With DFT-PBEsol, we obtain for Li2CdGe (Fm-3m) a ΔHf of -0.26 eV/atom.
With DFT-HSE06, we obtain for LiAgSc2Se4 (I-4) a calculated Eg of 2.84 eV.
Calculations on a (010)-oriented PdAuBi4 surface (P2_1/c, No. 14) (3.4 Å film) with DFT-r2SCAN yield a mean nearest-neighbor separation of 2.682 Å, a z_max − z_min of the slab's atomic positions of 1.600 Å and a shortest nearest-neighbor distance of 2.626 Å.
Calculations on the (100) surface of ferruccite (NaBF4) (3.4 Å film) with HSE06@PBE yield an E_vac − E_CBM of 1.28 eV.
With DFT-PBEsol, we obtain for YAlN2 (Pna2_1, No. 33) a transverse elastic wave velocity in the polycrystal of 3.452 km/s and an elastic Debye temperature θD of 484.0 K.
With MACE-MPA-0 (machine-learned potential), we obtain for chalcopyrite ZnSnAs2 (I-42d) a mean atomic volume of 26.2 A^3/atom. When it is measured, the volume is 25.04 Å³/atom (diffraction).
With DFT-PBEsol, we obtain for a (110)-oriented CaYRh2 surface (P4/mmm, No. 123) (4.8 Å film) a surface energy per unit area of 1.15 J/m².
With r2SCAN+rVV10, we obtain for a (010)-oriented Y2BiSbO8 surface (Cmmm, No. 65) (3.6 Å film) a surface energy per unit area of 1.15 J/m².
Calculations on a (001)-oriented NiCu surface (I4_1/amd, No. 141) (15.7 Å film) with DFT-PBEsol yield a net magnetic moment μ of 0.12 μB per atom.
With DFT-r2SCAN, we obtain for a neutral Si vacancy in Pt4GeSi (P4/mmm) (24-atom cell) a density of electronic states g(E) within roughly 0.4 eV on either side of the Fermi level of 0.327 states/eV per atom.
Calculations on Al substituting for Sn (12-fold site) in Y2Sn3Sb (I41/amd) (1 in 12) with DFT-r2SCAN yield a unit cell dimension a of 4.347 Å, a lattice parameter c of 33.56 Å, a mean dopant-site bond length (CN = 12) of 3.382 Å and a volumetric strain based on volume per atom of -1.015 %.
With DFT-PBEsol, we obtain for Mg3Sc4Ru (P4/mmm, No. 123) (remark: without LO-TO splitting) an ω_max(Γ) of 298 cm-1.
With r2SCAN+rVV10, we obtain for a (110)-oriented Fe5Co2Pt2Ni surface (P4mm, No. 99) (7.6 Å film) (remark: doubtful: it includes the strain energy of another functional's geometry) a surface energy per unit area of 2.64 J/m².
With DFT-HSE06, we obtain for Fe3AlInSi3 (P-1, No. 2) a density of 6.494 g/cm³, a mean nearest-neighbor separation of 2.303 Å, a unit cell dimension a of 4.566 Å, a lattice constant b of 6.412 Å, a lattice parameter c of 7.623 Å and an average nearest-neighbor distance around Al (CN = 13) of 2.719 Å.
With MACE-MPA-0 (machine-learned potential), we obtain for Pb3Zr2SnO9 (Cm, No. 8) a shear modulus (VRH average) of 48.46 GPa, a Young's modulus (Voigt–Reuss–Hill average) of 127.3 GPa, a highest phonon frequency at q = 0 for the cell used in the calculation of 722.8 cm-1, a Poisson's ratio (Voigt–Reuss–Hill average) of 0.314, an isotropic aggregate VP of 4.763 km/s and a transverse elastic wave velocity in the polycrystal of 2.481 km/s.
With DFT-r2SCAN, we obtain for titanium at the scandium position (3-fold site) in Sc3P2Bi (P6_3/mmc, No. 194) (1 in 18) a density of electronic states g(E) within roughly 0.4 eV on either side of the Fermi level of 0.390 states/eV per atom.
With DFT-r2SCAN, we obtain for arsenic at the nitrogen position in VTi3C3N (R3m, No. 160) (1 in 4) a density of electronic states g(E) within roughly 0.4 eV on either side of the Fermi level of 0.320 states/eV per atom.
Calculations on a (101)-oriented Y2Pd2Al surface (P4/mbm, No. 127) (11.7 Å film) with optB88-vdW (remark: doubtful: it includes the strain energy of another functional's geometry) yield a surface energy per unit area of 1.41 J/m².
Calculations on Fe2PtPd (P4/mmm, No. 123) with GAM (remark: doubtful: it includes the strain energy of another functional's geometry) yield a ΔHf of -0.12 eV/atom.
With SevenNet-0 (machine-learned potential), we obtain for a (100)-oriented Mn2Ga5 surface (P4/mbm, No. 127) (4.3 Å film) a surface energy per unit area of 0.99 J/m².
Calculations on a (110)-oriented CaZnIn4 surface (Cmcm, No. 63) (13.0 Å film) with DFT-HSE06 yield a calculated Eg of 0.00 eV.
With optB88-vdW, we obtain for vanadium at the tungsten position (next to 2 S and 4 Se) in W3ReSSe7 (P1, No. 1) (1 in 6) a density of electronic states g(E) within roughly 0.4 eV on either side of the Fermi level of 0.298 states/eV per atom.
With DFT-PBEsol, we obtain for Pb8Sn2Se3S3Te4 (Amm2, No. 38) a mean atomic volume of 29.4 A^3/atom.
With DFT-PBEsol, we obtain for aluminum at the germanium position (next to 1 Si and 3 Sn) in Sn7Ge2Si5 (R3m, No. 160) (1 in 6) a ΔE_sub of 0.39 eV.
Calculations on the neutral selenium self-interstitial in Ga6Se5S (P3m1, No. 156) (36-atom cell, from the pure elements) with DFT (LDA) (remark: doubtful: it includes the strain energy of another functional's geometry) yield a formation energy E_f of 1.46 eV.
With MACE-MPA-0 (machine-learned potential), we obtain for a (100)-oriented MnPt7Ge2 surface (I4/mmm, No. 139) (3.9 Å film) a surface energy per unit area of 1.57 J/m².
Calculations on BaSr3Pd (Pm-3m) with MS-B86bl yield a density of electronic states g(E) within roughly 0.4 eV on either side of the Fermi level of 0.836 states/eV per atom.
Calculations on a (110)-oriented CaYIr surface (F-43m, No. 216) (16.6 Å film) with PET-MAD-S 1.6+D3(BJ) (machine-learned potential) yield a surface energy per unit area of 1.10 J/m².
With DFT-HSE06, we obtain for the (100) surface of ZrTaSi (P4/nmm) (5.7 Å film) a calculated Eg of 0.00 eV.
Calculations on a neutral vacancy on the tin sublattice (site 1 of 2) in Sn2F3Cl (P2_13, No. 198) (24-atom cell) with DFT-HSE06 yield a calculated maximum bandgap in the neighbourhood of the Fermi energy of 4.006 eV and a calculated occupied-unoccupied gap of 4.006 eV.
Calculations on Sr2CaO3 (P-3m1, No. 164) with DFT-PBEsol yield a bulk elastic modulus of 100 GPa.
With DFT-PBEsol, we obtain for a neutral Pr vacancy in PrRu2Ge2 (I4/mmm) (25-atom cell) an average outward displacement of the defect's nearest neighbors of 0.007 Å and a maximum atomic displacement in the host lattice of 0.052 Å.